{"compound": "mercury tungsten oxide Hg₂WO₄", "space_group": "C2/c", "method": "r2SCANh", "calculated band gap Eg [eV]": 2.81}
{"compound": "Sc2Si2O7", "space_group": "P21/c", "method": "hybrid DFT (HSE06)", "calculated band gap Eg [eV]": 6.64}
{"compound": "sodium titanium oxide Na₂Ti₁₂O₂₅", "space_group": "P1", "method": "hybrid DFT (HSE06)", "calculated band gap Eg [eV]": 4.58}
{"compound": "Ra₃Sc₂O₅I₂", "space_group": "I4/mmm", "method": "HSE06+D3", "calculated band gap Eg [eV]": 4.71}
{"compound": "InGeO₃", "space_group": "P3̄1m", "method": "DD-RSH-CAM with spin-orbit coupling", "calculated band gap Eg [eV]": 4.06}
{"compound": "copper vanadium oxide Cu₃V₂O₈", "space_group": "P1̄", "experiment": "band gap 2.18 eV (powder, diffuse reflectance)", "method": "PBE0", "calculated band gap Eg [eV]": 4.21}
{"compound": "Al₄GeO₇", "space_group": "Pmn2₁", "method": "DD-r2SCANH with spin-orbit coupling", "calculated band gap Eg [eV]": 6.96}
{"compound": "gallium bismuth arsenide Ga₄Bi₃As", "space_group": "P4̄3m", "method": "hybrid DFT (HSE06)", "calculated band gap Eg [eV]": 0.00}